First-principles data

PBEsol predicts that the (10-10) surface of HfCrP (P-62m) (17.0 Å film) has an average nearest-neighbour interatomic distance of 2.457 Å, a geometric slab thickness excluding atomic radii of 15.75 Å and a minimum interatomic distance of 2.324 Å.
r2SCAN+rVV10 predicts that a Ni substitutional on Co in AuCoO₂ (P6₃/mmc) (sublattice concentration 1/8) has a total spin magnetic moment of the cell of 1 Bohr magnetons and a maximum atom-resolved spin moment of 1.322 Bohr magnetons.
DD-RSH-CAM gives neutral H at an interstitial site in ordered AlP₀.₅As₀.₅ (P1) (32-atom supercell) a calculated largest E_g near the Fermi energy of 1.236 eV and a calculated ε(lowest unoccupied) − ε(highest occupied) of 0.000 eV.
rVV10 gives a Sb substitutional on Ta in Ta₂Pt₃S₂Se₈ (P1̄) (sublattice concentration 1/4) a substitutional energy of 2.09 eV.
LDA gives fcc Al(001) (10.0 Å thick film) a DOS within ~0.2 eV of E_F of 0.445 states/eV per atom.
r²SCAN gives a neutral Co vacancy (next to 6 Co, 4 Cu and 2 Ni) in Co4NiCu3 (R-3m) (32-atom cell) a DOS within ~0.4 eV of E_F of 0.811 states/eV per atom, a near-E_F spin polarization of -67.24 %, a total spin magnetic moment of the cell of 29.79 Bohr magnetons and a maximum atom-resolved spin moment of 2.007 Bohr magnetons.
LDA predicts that YSc₄AlN₆(100) (C2/m) (14.2 Å thick film) has an electron work function of 3.41 eV.
AM05 gives a Ru substitutional on Ti in L21 TiCu₂Al (sublattice concentration 1/8) (remark: doubtful: it includes the strain energy of another functional's geometry) a substitutional energy of 1.85 eV.
HSE06 predicts that gurimite (Ba₃V₂O₈) has an a-axis length of 5.808 Å, a length of lattice vector c of 21.25 Å, a ρ of 5.151 g/cm3, an average nearest-neighbour interatomic distance of 1.920 Å and an avg. distance from Ba to its 6 NNs of 2.808 Å. In experiments on it, a = 5.762, c = 21.29 Å (Sr3(PO4)2 type, single crystal, X-ray diffraction) and the density is 5.14 g/cm³.
AM05 gives a Hg substitutional on Au in KAuC₂ (P4/mmm) (sublattice concentration 1/8) a calculated largest E_g near the Fermi energy of 1.678 eV and a calculated ε(lowest unoccupied) − ε(highest occupied) of 0.000 eV.
PBEsol gives a Ga substitutional on In (next to 3 As, 2 In and 1 Sb) in In₃AsSb₂ (P1) (sublattice concentration 1/18) a substitutional energy of 0.05 eV.
HISS predicts that the (11-20) surface of corundum-type In2O3 (R-3c) (11.0 Å film) (remark: doubtful: it includes the strain energy of another functional's geometry) has a γ_surf of 1.53 J m-2.
PBEsol predicts that an Au substitutional on Sn in LiNbO3-type ZnSnO₃ (R3c) (sublattice concentration 1/8) has a total spin magnetic moment of the cell of 1 Bohr magnetons and a maximum atom-resolved spin moment of 0.398 Bohr magnetons.
DD-RSH-CAM gives Cl substituting for Br in C2NH8Br (P21/m) (1 in 4) a calculated largest E_g near the Fermi energy of 8.385 eV and a calculated ε(lowest unoccupied) − ε(highest occupied) of 8.385 eV.
HSE06 gives a Co substitutional on Fe (site 1 of 5) in Fe₁₁Si (C2/m) (sublattice concentration 1/33) (remark: doubtful: it includes the strain energy of another functional's geometry) a substitutional energy of -0.71 eV.
r2SCAN+rVV10 gives a Zn substitutional on In (next to 4 As) in In₃Ga₃As₅Sb (Pmm2) (sublattice concentration 1/6) (remark: doubtful) a substitutional energy of 0.48 eV.
LDA predicts that SrBeAsH(112̄0) (P3m1) (5.9 Å thick film) has a calculated band gap E_g of 0.96 eV.
HISS+SOC predicts that ordered In₀.₇₅Ga₀.₂₅As (P3m1) has a calculated band gap E_g of 0.47 eV. In experiments on In0.75Ga0.25As (alloy, F-43m), the band gap is 0.57 eV (12 K, band-to-band photoluminescence peak).
HSE06 predicts that a neutral native In interstitial in Ir₄InSe₈ (I4̄m2) (26-atom supercell, referenced to the pure elements) (remark: doubtful: it includes the strain energy of another functional's geometry) has a formation enthalpy of -1.34 eV.
PBEsol predicts that VMo₄Si₃(101) (I4/mcm) (8.6 Å thick film) has an electron work function of 4.41 eV.
MACE-MPA-0+D3(BJ) (machine-learned potential) predicts that an As substitutional on Se in WMoS₃Se (P3̄m1) (sublattice concentration 1/6) has a substitutional energy of 1.20 eV.
optPBE-vdW gives SrZnO₂(100) (Pna2₁) (9.4 Å thick film) (remark: doubtful: it includes the strain energy of another functional's geometry) a γ_surf of 0.82 J m-2.
PBEsol predicts that a Sr substitutional on La in LaPt₂B (P3₂12) (sublattice concentration 1/9) has a DOS within ~0.4 eV of E_F of 0.314 states/eV per atom.
OFR2 predicts that neutral O at an interstitial site in VNi₁₄Ge (P4/mmm) (32-atom supercell, referenced to the pure elements) (remark: doubtful: it includes the strain energy of another functional's geometry) has a formation enthalpy of 0.02 eV.